Computed values

* hexagonal CeCuSi in #194: r2SCAN meta-GGA site moments (Ce) 0.93 μB; vs observed: ordered moment = 1.25 μB (polycrystal, for Ce, 2.5 K, neutron powder diffraction)
* cubic B$_6$Fe$_{22}$Ti in #225: r2SCAN meta-GGA site moments (Ti) -0.88 μB, site moments (B) -0.22 μB
* V3Fe in P4/mmm: r2SCAN meta-GGA site moments (Fe) 2.03 μB
* tetragonal CrO$_6$TiW in #102: r2SCAN+U site moments (Cr) 2.45 μB, site moments (Ti) 0.07 μB, site moments (W) 0.47 μB
* rhombohedral La$_3$O$_8$PuRb$_4$ in #166: r2SCAN+U site moments (Pu) 4.44 μB
* monoclinic Cr$_2$FeS$_3$Se in #8: r2SCAN meta-GGA site moments (Fe) -3.34 μB, site moments (Se) -0.13 μB
* NbMnRh2 in P4/mmm: r2SCAN meta-GGA site moments (Nb) -0.34 μB, site moments (Mn) 3.79 μB, site moments (Rh) 0.24 μB
* monoclinic CaMnO$_{12}$P$_3$Ti in #9: r2SCAN+U site moments (Mn) 3.29 μB
* orthorhombic AlY in #63: r2SCAN meta-GGA site moments (Y) 0.11 μB
* monoclinic As$_2$K$_2$Na in #15: r2SCAN+rVV10 site moments (As) 0.17 μB
* orthorhombic CsNiPu$_2$S$_4$ in #63: r2SCAN meta-GGA site moments (Ni) -0.88 μB, site moments (Pu) 4.71 μB
* orthorhombic Co$_6$YZn$_6$ in #71: r2SCAN meta-GGA site moments (Y) -0.11 μB
* cubic F$_6$Fr$_2$NaYb in #225: r2SCAN meta-GGA site moments (Yb) 0.96 μB
* orthorhombic AlSr$_3$ in #63: r2SCAN meta-GGA site moments (Al) 0.12 μB
* rhombohedral Br$_6$EuNa$_3$ in #146: r2SCAN+rVV10 site moments (Eu) 6.26 μB
* monoclinic Na$_2$S$_6$U$_2$V in #12: r2SCAN meta-GGA site moments (U) 2.02 μB, site moments (V) 2.25 μB